DFT results

At the DFT-r2SCAN level, monoclinic Au$_{6}$CoMnPt (space group Cm, no. 8) shows a magnetic moment of 0.73 μB per atom.
According to DFT-HSE06, rhombohedral ClCsF$_{6}$ (space group R-3m, no. 166) has an E$_{f}$ of -1.11 eV per atom.
At the mBEEF level, tetragonal AgBa$_{2}$F$_{2}$LiTe$_{2}$ (space group P-4m2, no. 115) (applied [001]–[100] shear of +6.75%) shows a median photon energy of the optical transitions of 5.360 eV.
At the PBEsol+DMFT level, trigonal C$_{2}$TaTi$_{3}$Tl$_{2}$ (space group P3m1, no. 156) (external pressure of 1.5 GPa) shows a maximum dynamically screened moment of a d shell in the paramagnetic state of 0.105 Bohr magnetons, a largest instantaneous d-shell magnetic moment of 1.565 Bohr magnetons and a quasiparticle mass renormalization of 1.086.
According to RPA@r2SCAN, rhombohedral Ba$_{2}$O$_{8}$P$_{2}$Sr (space group R-3m, no. 166) has an E$_{f}$ of -3.15 eV per atom.
According to DFT-r2SCAN, rhombohedral GaMnRu$_{2}$ (space group R-3m, no. 166) has an atomic volume of 13.2 Å³ per atom.
According to AM05, tetragonal AgInSe$_{2}$ (space group P4$_{2}$/m, no. 84) (remark: without LO-TO splitting) has a highest Γ-point phonon frequency of 244 cm⁻¹. When AgInSe2 (I-42d) is measured, the highest zone-centre phonon is 219 cm⁻¹ (single crystal, polarised far-infrared reflectivity at room temperature).
According to PET-OMat-S (machine-learned potential), tetragonal AsLaPdRhSb (space group P4/nmm, no. 129) has a C$_{44}$ of 31.77 GPa, a polycrystalline Poisson's ratio ν (Hill average) of 0.358, a polycrystalline P-wave velocity of 4.230 km s⁻¹, a polycrystalline shear wave velocity of 1.987 km s⁻¹ and a Θ$_{D}$ (elastic) of 241.3 K.